Calculated properties

| formula | space group | case | method | remark | result | experimental value |
|---|---|---|---|---|---|---|
| Rb$_2$SrSnPbSe$_4$ | Cm, monoclinic | - | PET-MAD-S 1.6 (machine-learned potential) | - | Hill shear modulus 9.87 GPa; isotropic Young's modulus in the Voigt–Reuss–Hill (VRH) scheme 25.43 GPa; highest Γ-point phonon frequency of the simulation cell 197.7 cm^-1; E$_{mix}$ (ref. Rb$_2$SrSn$_2$Se$_4$ and Rb$_2$SrPb$_2$Se$_4$, both C2/m) -0.899 meV atom⁻¹; ν (Hill average) 0.288; polycrystalline P-wave velocity 2.614 km/s | - |
| NaLiAl$_2$Te$_4$ | I$\bar{4}$, tetragonal | - | DFT-HSE06 | - | calculated direct band gap 3.293 eV | - |
| KLaS2 | R-3m | -1.5% uniaxial strain along [1-100] | PET-OMat-S (machine-learned potential) | - | average volume per atom 29.2 Å³ per atom | unstrained KLaS2 (R-3m): volume = 28.79 Å³/atom (300 K, diffraction) |
| MgHgZnS$_3$ | Cm, monoclinic | - | DFT-PBEsol | - | bulk modulus K 64 GPa | - |
| BaSr2As2 | P-3m1 | - | DFT-PBEsol | - | average volume per atom 35.1 Å³ per atom | - |
| Pt$_3$Zn | P$\bar{6}$m2, hexagonal | - | DFT-HSE06 | - | calculated E$_g$ 0.00 eV | - |
| CaBeF$_4$ (calcium fluoroberyllate) | I4$_1$/a, tetragonal | - | DFT-PBEsol | - | ΔH$_f$ -3.61 eV/atom | - |
| MgZn$_5$O$_6$ | C222, orthorhombic | - | DFT-PBEsol | - | ΔH$_f$ -1.66 eV/atom | - |
| Pt5Au | P4/mmm | at 5 GPa | PET-OMAD-S (machine-learned potential) | without LO-TO splitting | ω$_{max}$(Γ) 200 cm^-1 | - |
| MgCdZn$_3$S$_5$ | R3m, rhombohedral | - | BEEF-vdW | - | ΔH$_f$ -0.95 eV/atom | - |
| ScAu$_4$Sn | P6/mmm, hexagonal | lattice fixed to that of YAu$_4$Sn | TASK | - | density of states within about 0.2 eV of the Fermi energy 0.397 states/eV per atom | - |
| Mg$_2$Cd$_2$Se$_3$Te | Pm, monoclinic | - | DFT-PBEsol | - | isotropic aggregate V$_S$ 1.735 km/s; elastic Debye temperature θ$_D$ 190.2 K | - |
| CaLuS$_2$ | R$\bar{3}$m, rhombohedral | - | SCAN | - | density of states within about 0.2 eV of the Fermi energy 0.311 states/eV per atom; average band velocity magnitude at E$_F$ 7.091 10⁵ m/s | - |
| Zn5Tl2S8 | I-4m2 | - | PET-OMat-S (machine-learned potential) | - | average volume per atom 22.8 Å³ per atom | - |
| Sr$_2$Cu$_3$O$_5$ | Cmmm, orthorhombic | - | PET-OMat-S (machine-learned potential) | - | average volume per atom 13.6 Å³ per atom | - |
| ZrSi2Ge | I4/mmm | - | PET-OMAD-S (machine-learned potential) | - | bulk modulus K 120 GPa | - |
| TaAs (tantalum arsenide) | I4$_1$md, tetragonal | - | PET-OMat-S (machine-learned potential) | - | average volume per atom 17.6 Å³ per atom | - |
| AsSeI | P2$_1$/m, monoclinic | - | CAM-B3LYP | - | calculated E$_g$ 3.88 eV | - |
| rock-salt cadmium sulphide | Fm$\bar{3}$m, cubic | biaxially strained by +2% in the (001) plane | SCAN0 | - | calculated direct band gap 3.508 eV | unstrained CdS (P63mc): band gap = 2.4 eV (bulk) |
| Hf$_2$Sn$_3$S$_{10}$ | P$\bar{3}$m1, trigonal | - | HSE06+D3(BJ) | - | calculated direct band gap 2.500 eV | - |
| FeTeSe | Pmn21 | - | mTASK | - | directionally averaged hole effective mass (harmonic mean) 0.511 m_0 | - |
| FeRh2In | P4/mmm | - | DFT-PBEsol | - | ΔH$_f$ -0.19 eV/atom | - |
| Ba4N2HBr | R-3m | +1.5% biaxial strain in the (0001) plane, other dimensions held | DFT-PBEsol | - | calculated E$_g$ 1.01 eV | - |
| CuBS$_2$ | I$\bar{4}$2d, tetragonal | - | evGW@r2SCAN | - | calculated E$_g$ 2.66 eV | optical gap = 3.61 eV (at an unstated temperature, by diffuse reflectance, on a powder) |